Computed values

Y2Co5P2 (space group P4/mmm); PBEsol+SOC; theoretical band-gap energy: 0.00 eV
AgCd2GaSe4 (silver cadmium gallium selenide) (space group Cm); r2SCANh; theoretical band-gap energy: 0.63 eV; vs observed: AgCd2GaSe4 (phase not stated): band gap = 1.74 eV (77 K, approximate value)
ordered NaTaSe1.5S0.5 (space group P3m1), +1% biaxial strain in the (0001) plane; B1WC; theoretical band-gap energy: 1.12 eV
C5H10N2O7P2 (space group P-1), at 4 GPa; HSE06+D3; theoretical band-gap energy: 6.26 eV
Ni4Cu5In3 (space group P3m1); DFT (PBEsol); theoretical band-gap energy: 0.00 eV
rock salt CsCl (space group Fm-3m); GW (G₀W₀@PBE); theoretical band-gap energy: 7.64 eV; vs observed: CsCl (Pm-3m): band gap = 8.2 eV
La8In6AlTl intermetallic (space group Fmm2); DFT (r2SCAN); theoretical band-gap energy: 0.00 eV
LiLa2AgO2S2 (space group P-4m2); hybrid DFT (HSE06); theoretical band-gap energy: 3.37 eV
CdPd2Ag intermetallic (space group Fm-3m); OFR2; theoretical band-gap energy: 0.00 eV
ordered Zr0.5Hf0.5Ga2 (space group P6/mmm); hybrid DFT (HSE06); theoretical band-gap energy: 0.00 eV
UCo5Si3 (uranium cobalt silicide) (space group P4/mmm), +2.25% biaxial strain in the (001) plane, other dimensions held; HISS; theoretical band-gap energy: 0.00 eV
CaTeO3 (space group P21/c); hybrid DFT (HSE06); theoretical band-gap energy: 4.66 eV
Ag1 H4 Li3 Se4 (space group P2), on the lattice of NaLi3H4Se4; DFT (PBEsol); theoretical band-gap energy: 2.11 eV
C19 Cr2 Fe3 O19 Sb2 (space group P-1); Hartree-Fock; theoretical band-gap energy: 7.75 eV
ordered In0.8Ga0.2Sb0.4As0.6 (space group Cm); hybrid DFT (HSE06); theoretical band-gap energy: 0.15 eV
CdPb4S5 (cadmium lead sulfide) (space group I4/mmm), +1% uniaxial strain along [100]; GW (G₀W₀@HSE06); theoretical band-gap energy: 1.34 eV
Ni2Pt7 (space group Fmmm); hybrid DFT (HSE06); theoretical band-gap energy: 0.00 eV
Al6 S1 Se3 Te2 (space group P3m1), +2% biaxial strain in the (0001) plane; TM; theoretical band-gap energy: 1.14 eV
In6S7 (space group P21/m), +1.6% uniaxial strain along [010]; CAM-B3LYP (remark: doubtful: the run may have ended in a false, metastable or unconverged electronic or spin state); theoretical band-gap energy: 3.41 eV; vs observed: unstrained In6S7 (P21/m): band gap = 0.64 eV (single crystal, electrical conductivity and Hall coefficient against temperature)
Ba2Y2Sn2O (barium yttrium tin oxide) (space group I4/mmm), on the lattice of Ba2Y2Ge2O; r2SCAN0; theoretical band-gap energy: 0.35 eV
PbCaZnS3 (lead calcium zinc sulfide) (space group Cmcm); HSE12s; theoretical band-gap energy: 2.88 eV
Rb2MnBr4 (rubidium manganese bromide) (space group Fmmm), +2% uniaxial strain along [001], other dimensions held; DFT (r2SCAN); theoretical band-gap energy: 3.43 eV
Pt5Ni2 intermetallic (space group I4/mmm), +1.5% uniaxial strain along [110]; DFT (r2SCAN); theoretical band-gap energy: 0.00 eV
C9H11ClN2O (space group P-1), at 1.5 GPa; HSE06+D3; theoretical band-gap energy: 3.61 eV
As2S3 (space group P-1); PBE0; theoretical band-gap energy: 3.53 eV; vs observed: As2S3 (phase not stated): band gap = 2.6 eV
1T-HfSe2 (space group P-3m1), +3.38% shear strain between [11-20] and [1-100]; HSE06+D3; theoretical band-gap energy: 0.97 eV; vs observed: unstrained HfSe2 (P-3m1): band gap = 1.31 eV (20 K, transmittance and thermoreflectance)
ScI3 (scandium iodide) (space group Cmcm); HSE06+D3; theoretical band-gap energy: 2.62 eV
Cs2 Ni1 Pd1 Rb2 Se4 (space group Pmm2); CAM-B3LYP; theoretical band-gap energy: 4.27 eV
Na2LiCu3C6 (sodium lithium copper carbide) (space group R32); hybrid DFT (HSE06); theoretical band-gap energy: 2.77 eV
ZrPt2In5 intermetallic (space group I4/mmm); DFT (r2SCAN); theoretical band-gap energy: 0.00 eV
BaAl2Ga2O7 (space group P63/m), at 4.5 GPa; r2SCAN+rVV10+SOC; theoretical band-gap energy: 4.84 eV
NiAlSn intermetallic (space group F-43m); hybrid DFT (HSE06); theoretical band-gap energy: 0.00 eV